DFT results

Within GGA-PBEsol, trigonal CrMoN2 [P3m1] is found to have a V/N of 10.8 Å³ per atom.
An ultrathin sheet of CdBiS2Cl was studied in HSE06@PBE, where its calculated minimum vertical band gap equals 2.150 eV.
O1-NiO2 [P-3m1] was studied in LDA+U, where its energy difference ΔE with respect to the R-3m phase equals -8.42 meV per atom.
B2 MnPt [Pm-3m] was studied in GGA-PBEsol (remark: not the ground state), where its V/N equals 14.6 Å³ per atom. Measurements on MnPt (P4/mmm) find a volume of 14.66 Å³/atom (diffraction).
Within LDA, cubic ordered Ti0.5Hf0.5O2 [F-43m] is found to have a V/N of 26.3 Å³ per atom.
Within GGA-PBEsol, rhombohedral ordered YIn0.5Ga0.5O3 [R3] is found to have a lowest zone-centre optic mode frequency (negative when imaginary) of 143.3 cm^-1.
B2SbAs [P-4m2] was studied in PBE+D3(BJ), where its V/N equals 15.8 Å³ per atom.
Within GGA-PBE, trigonal Nb3VSe8 [P3m1] (+3.38% [0001]/[1-100] shear strain) is found to have a net magnetic moment μ of 0.08 Bohr magnetons per atom.